Computed values

When defect chalcopyrite Ga<sub>2</sub>HgSe<sub>4</sub> is calculated with a Pourbaix diagram (r²SCAN, with tabulated energies of ions and oxides), the largest share of its atoms other than O and H that dissolve or leave as gas at pH 1 from −0.7 to 0.7 V is 86 %, the volume of the solids with oxygen that it turns into where it is least stable at pH 1 from −0.7 to 0.7 V, over its own is 0.0 and the largest driving force to decompose in water at pH 1 from −0.7 to 0.7 V is 0.65 eV per atom.
When chalcopyrite CuGaSe<sub>2</sub> is calculated with a Pourbaix diagram (r²SCAN, with tabulated energies of ions and oxides), the largest share of its atoms other than O and H that dissolve or leave as gas at pH 1 from −0.7 to 0.7 V is 100 %, the volume of the solids with oxygen that it turns into where it is least stable at pH 1 from −0.7 to 0.7 V, over its own is 0.0 and the largest driving force to decompose in water at pH 1 from −0.7 to 0.7 V is 0.70 eV per atom.
When orthorhombic Sb2Se3 (Pnma) is calculated with a Pourbaix diagram (r²SCAN+D4, with tabulated energies of ions and oxides), the largest share of its atoms other than O and H that dissolve or leave as gas at pH 1 from −0.7 to 0.7 V is 100 %, the volume of the solids with oxygen that it turns into where it is least stable at pH 1 from −0.7 to 0.7 V, over its own is 0.0 and the largest driving force to decompose in water at pH 1 from −0.7 to 0.7 V is 0.99 eV per atom.
We ran a Pourbaix diagram (r²SCAN+rVV10, with tabulated energies of ions and oxides) on kawazulite (Bi<sub>2</sub>SeTe<sub>2</sub>) and found that its largest share of its atoms other than O and H that dissolve or leave as gas at pH 1 from −0.7 to 0.7 V is 100 %, its volume of the solids with oxygen that it turns into where it is least stable at pH 1 from −0.7 to 0.7 V, over its own is 0.0 and its largest driving force to decompose in water at pH 1 from −0.7 to 0.7 V is 0.73 eV per atom.
When BiTaO3S (Cmcm) is calculated with a Pourbaix diagram (r²SCAN, with tabulated energies of ions and oxides), the largest share of its atoms other than O and H that dissolve or leave as gas at pH 1 from −0.7 to 0.7 V is 33 %, the volume of the solids with oxygen that it turns into where it is least stable at pH 1 from −0.7 to 0.7 V, over its own is 0.8 and the largest driving force to decompose in water at pH 1 from −0.7 to 0.7 V is 0.62 eV per atom.
When α-As<sub>2</sub>Te<sub>3</sub> (C2/m, No. 12) is calculated with a Pourbaix diagram (r²SCAN+rVV10, with tabulated energies of ions and oxides), the largest share of its atoms other than O and H that dissolve or leave as gas at pH 1 from −0.7 to 0.7 V is 100 %, the volume of the solids with oxygen that it turns into where it is least stable at pH 1 from −0.7 to 0.7 V, over its own is 0.0 and the largest driving force to decompose in water at pH 1 from −0.7 to 0.7 V is 1.35 eV per atom.
When GaHg<sub>2</sub>Se<sub>4</sub>Tl (I222, No. 23) is calculated with a Pourbaix diagram (r²SCAN, with tabulated energies of ions and oxides), the largest share of its atoms other than O and H that dissolve or leave as gas at pH 1 from −0.7 to 0.7 V is 75 %, the volume of the solids with oxygen that it turns into where it is least stable at pH 1 from −0.7 to 0.7 V, over its own is 0.0 and the largest driving force to decompose in water at pH 1 from −0.7 to 0.7 V is 0.39 eV per atom.
When Hg<sub>3</sub>SeTe<sub>2</sub> (P3<sub>1</sub>, No. 144) is calculated with a Pourbaix diagram (r²SCAN+rVV10, with tabulated energies of ions and oxides), the largest share of its atoms other than O and H that dissolve or leave as gas at pH 1 from −0.7 to 0.7 V is 67 %, the volume of the solids with oxygen that it turns into where it is least stable at pH 1 from −0.7 to 0.7 V, over its own is 0.0 and the largest driving force to decompose in water at pH 1 from −0.7 to 0.7 V is 0.38 eV per atom.
We ran a Pourbaix diagram (r²SCAN, with tabulated energies of ions and oxides) on Bi<sub>2</sub>O<sub>2</sub>Se (I4/mmm, No. 139) and found that its largest share of its atoms other than O and H that dissolve or leave as gas at pH 1 from −0.7 to 0.7 V is 100 %, its volume of the solids with oxygen that it turns into where it is least stable at pH 1 from −0.7 to 0.7 V, over its own is 0.0 and its largest driving force to decompose in water at pH 1 from −0.7 to 0.7 V is 1.04 eV per atom.
We ran a Pourbaix diagram (r²SCAN+rVV10, with tabulated energies of ions and oxides) on cinnabar HgTe (P3<sub>1</sub>21, No. 152) and found that its largest share of its atoms other than O and H that dissolve or leave as gas at pH 1 from −0.7 to 0.7 V is 100 %, its volume of the solids with oxygen that it turns into where it is least stable at pH 1 from −0.7 to 0.7 V, over its own is 0.0 and its largest driving force to decompose in water at pH 1 from −0.7 to 0.7 V is 0.30 eV per atom.
When delafossite CuScO2 (R-3m) is calculated with a Pourbaix diagram (r²SCAN, with tabulated energies of ions and oxides), the largest share of its atoms other than O and H that dissolve or leave as gas at pH 1 from −0.7 to 0.7 V is 100 %, the volume of the solids with oxygen that it turns into where it is least stable at pH 1 from −0.7 to 0.7 V, over its own is 0.0 and the largest driving force to decompose in water at pH 1 from −0.7 to 0.7 V is 0.42 eV per atom.
We ran a Pourbaix diagram (r²SCAN+rVV10, with tabulated energies of ions and oxides) on defect chalcopyrite In<sub>2</sub>Se<sub>4</sub>Zn and found that its largest share of its atoms other than O and H that dissolve or leave as gas at pH 1 from −0.7 to 0.7 V is 100 %, its volume of the solids with oxygen that it turns into where it is least stable at pH 1 from −0.7 to 0.7 V, over its own is 0.0 and its largest driving force to decompose in water at pH 1 from −0.7 to 0.7 V is 0.81 eV per atom.